Simulation summary

We ran DFT-LDA on hexagonal TiMo3Te8 (#187) and found that its density of states N(E) averaged over approximately EF ± 0.4 eV is 0.294 states/eV per atom.
When monoclinic Ge2Bi2Te5 (#8) (-2% uniaxial strain parallel to [010]) is calculated with DFT (PBEsol), the d_max from Te to its first coordination shell is 3.294 angstrom and the mean ε_trans is 0.176 %.
We ran Stillinger-Weber (force field) on monoclinic ordered CdS0.25Se0.25Te0.5 (#6) (-0.5% uniaxial strain parallel to [010]) and found that its volume per atom is 30 Å³/atom.
We ran PET-OMat-S (machine-learned potential) on monoclinic ordered Zr0.5Ti0.5N (#5) and found that its formation energy is -1.7 eV/atom.
In experiments on TaRh3 (Pm-3m), the volume is 14.38 Å³/atom (diffraction). We ran r2SCAN meta-GGA on L12 TaRh3 and found that its volume per atom is 14 Å³/atom.
We ran r2SCAN meta-GGA on cubic ordered Zn0.25Hg0.75Se (#215) and found that its G_VRH is 16.17 GPa, its Young's modulus (Voigt–Reuss–Hill average) is 44.07 GPa, its c11 is 65.47 GPa, its c12 is 47.27 GPa, its c44 is 23.76 GPa and its ν (Hill average) is 0.362.
When tetragonal ordered Zr0.5Hf0.5O2 (#115) is calculated with DFT (PBE) (remark: without LO-TO splitting), the ω_max(Γ) is 637 1/cm.
When tetragonal Mg4CuSe5 (#139) (ε_biax = +1.5% in the (001) plane, all other strains zero) is calculated with DFT (PBEsol), the nearest-neighbor distance averaged over all atoms is 2.648 angstrom, the shortest Cu–X distance (X in the first shell) is 2.560 angstrom and the d_max from Cu to its first coordination shell is 2.729 angstrom.
When trigonal Nb3CO2 (#164) is calculated with DFT-LDA (remark: doubtful: it includes the strain energy of another functional's geometry), the formation energy is -1.5 eV/atom.
We ran revPBE on hexagonal hafnium mononitride (HfN) (#187) (remark: doubtful) and found that its Fermi-surface average of vF is 3.482 10⁵ m/s.
We ran DFT (PBE) on hexagonal BaLu2Hf (#187) and found that its density of states N(E) averaged over approximately EF ± 0.2 eV is 1.025 states/eV per atom and its Fermi-surface average of vF is 2.982 10⁵ m/s.
When TiSiC2 (P3m1) (+3% biaxial strain in the (0001) plane) is calculated with DFT (PBEsol), the volume per atom is 12 Å³/atom.
We ran MACE-MPA-0 (machine-learned potential) on trigonal Al2InGa3As6 (#157) (ε_biax = +1.6% in the (0001) plane, all other strains zero) and found that its strain-induced change in total energy is 5.874 meV per atom and its average in-plane stress (σxx + σyy)/2 (tensile > 0) is 2.292 GPa.
When orthorhombic ZrGeSi2O8 (#35) is calculated with AM05, the volume per atom is 10 Å³/atom.
Experiment gives unstrained NaBr (Fm-3m) an electronic permittivity of 2.59 and a refractive index of 1.641 (at 589 nm, 298 K). When rock-salt sodium bromide (under biaxial strain of -1.2% in the (001) plane) is calculated with AM05, the lowest q = 0 optical phonon frequency ν_opt (minus sign if imaginary) is 117.1 1/cm, the average high-frequency dielectric constant is 2.859, the directionally averaged long-wavelength refractive index is 1.691 and the double refraction (ne − no) is 0.000.
When orthorhombic ordered PtGe0.5Si0.5 (#51) (under biaxial strain of +2% in the (001) plane) is calculated with DFT (PBEsol) (remark: doubtful), the strain-induced change in total energy is 8.821 meV per atom.
We ran MACE-MPA-0 (machine-learned potential) on trigonal ZrTaAlC (#156) and found that its volume per atom is 16 Å³/atom.
We ran DFT (PBE) on indium(III) nitride (InN) and found that its lowest q = 0 optical phonon frequency ν_opt (minus sign if imaginary) is 83.70 1/cm.
We ran DFT (PBEsol) on monoclinic HfZr2CrN4 (#12) and found that its volume per atom is 11 Å³/atom.
When GeSi5C6 (P31m) is calculated with GFN1-xTB (tight binding), the electron effective mass m* is 0.51 mₑ.
When trigonal germanium carbide (GeC) (#156) (ε_biax = -4.5% in the (0001) plane, all other strains zero) is calculated with DFT-LDA, the electron effective mass m* is 0.61 mₑ.
When tetragonal ordered PbS0.2Se0.8 (#139) (under biaxial strain of -0.75% in the (110) plane) is calculated with GFN1-xTB (tight binding), the strain-induced change in total energy is 2.754 meV per atom and the average in-plane stress (σxx + σyy)/2 (tensile > 0) is -2.355 GPa.
We ran DFT (PBEsol) on tetragonal Ba4ScSbTa2O12 (#123) and found that its a-axis lattice constant is 5.837 angstrom, its lattice parameter c is 8.373 angstrom, its ρ_calc is 7.391 g cm⁻³, its nearest-neighbor distance averaged over all atoms is 2.180 angstrom, its shortest Sc–X distance (X in the first shell) is 2.009 angstrom and its d_max from Sc to its first coordination shell is 2.227 angstrom.
When monoclinic MnZn2Te3 (#8) (-0.8% uniaxial strain parallel to [100]) is calculated with DFT (PBE), the d_max from Te to its first coordination shell is 2.722 angstrom and the mean ε_trans is 0.230 %.
We ran DFT (PBEsol) on LiTlSnSb2 (P-4m2) and found that its density of states N(E) averaged over approximately EF ± 0.2 eV is 0.318 states/eV per atom.
When rhombohedral rhodium sesquisulfide (Rh2S3) (#167) (at a pressure of 1.5 GPa) is calculated with vdW-DF, the lowest q = 0 optical phonon frequency ν_opt (minus sign if imaginary) is 145.7 1/cm.
When In3GaSe3S (P3m1) (+3% biaxial strain in the (0001) plane) is calculated with DFT-LDA, the volume per atom is 27 Å³/atom.
We ran DFT (PBE) on TaWC2 (P4/mmm) (remark: without LO-TO splitting) and found that its ω_max(Γ) is 598 1/cm.
We ran PET-OMAD-S (machine-learned potential) on tetragonal ordered Sn0.75Si0.25 (#115) and found that its c44 is 24.96 GPa, its ν (Hill average) is 0.312, its hardness (Vickers, empirical estimate) is 3.065 GPa, its longitudinal sound velocity vl (polycrystalline) is 3.777 km s⁻¹, its polycrystalline transverse sound velocity is 1.975 km s⁻¹ and its Debye temperature (elastic) is 210.2 K.
We ran vdW-DF-cx on monoclinic MnSnTa2O8 (#12) (FM state) and found that its volume per atom is 14 Å³/atom.
We ran PBE+D3(BJ) on monoclinic ordered HfS1.2Se0.8 (#8) (under biaxial strain of -3% in the (001) plane) (remark: doubtful: the gap is so narrow that the bands may be crossed or inverted) and found that its computed lowest direct band-gap energy E_dir is 0.375 eV.
When monoclinic ordered GeS0.5Se0.5 (#11) (+1.5% strain along [010], no Poisson relaxation) is calculated with DFT-LDA, the mh* (harmonic average over directions) is 0.377 mₑ, the strain-induced change in total energy is 1.288 meV per atom and the σ_uniaxial (tensile > 0) is 1.650 GPa.